Calculated properties

Formula; Space group; System; measured; Functional; Result
monoclinic barium bismuthate; No. 12; +1.5% uniaxial strain along [001]; "BaBiO3 (monoclinic distorted perovskite, C2/m): a = 6.182, b = 6.136, c = 8.663 Å (ceramic, 300 K, X-ray powder diffraction, on the paper's own axes); unstrained BaBiO3 (orthorhombic): density = 7.88 g/cm³"; DFT-HSE06; "unit-cell parameter a 10.63 Å; b lattice parameter 6.102 Å; unit-cell parameter c 6.275 Å; volumetric mass density 7.929 g/cc; mean nearest-neighbour (NN) spacing 2.251 Å; smallest first-neighbour distance of oxygen 2.107 Å"
Fe₅Pt₃; No. 119; at 3 GPa; -; DFT-PBEsol; "unit-cell parameter a 3.697 Å; unit-cell parameter c 14.93 Å; volumetric mass density 14.07 g/cc; mean nearest-neighbour (NN) spacing 2.578 Å; smallest first-neighbour distance of platinum 2.569 Å; distance from Pt to its farthest first-shell neighbor 2.677 Å"
In7GaTe3Se5; P3m1; -; -; HSE06+D3; "unit-cell parameter a 4.104 Å; unit-cell parameter c 34.95 Å; volumetric mass density 5.379 g/cc; mean nearest-neighbour (NN) spacing 2.693 Å; smallest first-neighbour distance of gallium 2.574 Å; distance from Ga to its farthest first-shell neighbor 2.631 Å"
1T-PtSe2; P-3m1; -; a = 3.724, c = 5.062 Å (trigonal, C6), density = 9.53 g/cm³; r2SCAN+D3(BJ); "unit-cell parameter a 3.733 Å; unit-cell parameter c 5.205 Å; volumetric mass density 9.333 g/cc; mean nearest-neighbour (NN) spacing 2.514 Å; smallest first-neighbour distance of selenium 2.514 Å; distance from Se to its farthest first-shell neighbor 2.514 Å"
Cu₃Pt; No. 129; +2.4% biaxial strain in the (001) plane; -; DFT-r2SCAN; "unit-cell parameter a 2.789 Å; volumetric mass density 12.80 g/cc; mean nearest-neighbour (NN) spacing 2.504 Å; smallest first-neighbour distance of platinum 2.611 Å; distance from Pt to its farthest first-shell neighbor 2.824 Å; (001) out-of-plane strain -4.635 %"
Zr2IrNi3Si4; P-4m2; +1% biaxial strain in the (001) plane; -; DFT-r2SCAN; "unit-cell parameter a 3.884 Å; unit-cell parameter c 9.326 Å; volumetric mass density 7.826 g/cc; mean nearest-neighbour (NN) spacing 2.391 Å; smallest first-neighbour distance of zirconium 2.955 Å; distance from Zr to its farthest first-shell neighbor 3.353 Å"
Mo₃N₄Ti; No. 10; +1.5% biaxial strain in the (001) plane; -; DFT-r2SCAN; "unit-cell parameter a 5.007 Å; b lattice parameter 2.901 Å; unit-cell parameter c 5.579 Å; volumetric mass density 8.027 g/cc; mean nearest-neighbour (NN) spacing 2.162 Å; smallest first-neighbour distance of titanium 2.146 Å"
As₄BeCdSi₂; No. 82; -; -; DFT-r2SCAN; "unit-cell parameter a 5.598 Å; unit-cell parameter c 10.93 Å; volumetric mass density 4.629 g/cc; mean nearest-neighbour (NN) spacing 2.360 Å"